Calculated properties

TaCoPd6 in No. 187, fixed TaNbPd6 cell / PBEsol / net spin moment 0.31 μ_B/atom
rutile-type ruthenia, (110) in-plane biaxial strain of +1% / r2SCAN (remark: doubtful) / E_strain 4.131 meV per atom
Cs2KVCl6 in Fm-3m / MS2 (remark: doubtful: the average over energy may be far from the value at the Fermi level itself, and can even change the other way) / density of states within about 0.2 eV of the Fermi energy 0.797 states/eV per atom
TaCo2Ga in P4/mmm / PBEsol / heat of formation -0.24 eV per atom
cobalt metal (Co) in No. 223 / r2SCAN / net spin moment 1.86 μ_B/atom; vs lab value: Co (P63/mmc): saturation moment per atom = 1.72 μB (extrapolated to 0 K)
C16H8Br2N2O2 in No. 14 / rVV10 (remark: without LO-TO splitting) / highest optical phonon frequency at Γ 3313 1/cm; vs lab value: highest zone-centre phonon = 3283 cm⁻¹ (powder, infrared absorption in KBr)
LaIrIn2 in No. 63 / r²SCAN+rVV10+SOC / density of states within about 0.2 eV of the Fermi energy 0.579 states/eV per atom
silver thioaluminate (AgAlS2) in No. 156, shear strain of +1.5% between the [1-100] and [0001] directions / PBEsol (remark: doubtful) / hole effective mass (harmonic mean over directions) 0.688 m₀
Pt4CuAl3 in P2/m, on the lattice of Ag4CuAl3 / PBEsol / K_0 119 GPa
CaLa2Ni4Ga2 in C2/m, +2.25% shear strain between [001] and [010] / TASK / calculated E_gap 0.00 eV
Ta5Al in No. 65, under uniaxial strain of +2.25% in the [010] direction / LDA / density of states within about 0.2 eV of the Fermi energy 0.977 states/eV per atom
RbCo3O6 in No. 12, (010) in-plane biaxial strain of -1% / BEEF-vdW / density of states within about 0.2 eV of the Fermi energy 0.661 states/eV per atom / near-E_F spin polarization -92.46 % / largest atomic spin magnetic moment 0.530 Bohr magnetons
RuWO4 in Cmmm / RPA@r²SCAN / heat of formation -1.57 eV per atom
FePb4 in No. 124, fixed FeSn4 cell / PBEsol / net spin moment 0.26 μ_B/atom
Bi2GeO5 in No. 36, under uniaxial strain of -1.2% in the [010] direction / r2SCAN / hole effective mass (harmonic mean over directions) 1.514 m₀ / E_strain 0.792 meV per atom / uniaxial stress (tension positive) -1.220 GPa
InMnVF6 in No. 149, under uniaxial strain of -2.4% in the [11-20] direction / GW (G₀W₀@HSE06) / calculated E_gap 5.78 eV